DFT results

compound  symmetry  theory  result  expt.
Sr$_{2}$IrGa$_{3}$  P6$_{3}$/mmc  r2SCAN meta-GGA  reflectance (450 nm) 46 %; reflectance (550 nm) 49 %; reflectance (633 nm) 49 %; reflectance (650 nm) 49 %  -
NaYCoWO6  P21  r²SCAN+U  electrons per atom (filled shells, O 2p) 5.0; band centre from the valence band top (filled shells, O 2p) -3.05 eV  -
BaMgH$_{3}$F  Cmcm  r2SCAN meta-GGA  nearest neighbours (Mg–H) 1.87 Å; nearest neighbours (Mg–F) 2.09 Å; nearest neighbours (Ba–H) 2.65 Å  -
GdAsTe  Pnma  r²SCAN+rVV10  volume 25.6 Å³/atom  volume 25.32 Å³/atom (153 K, diffraction)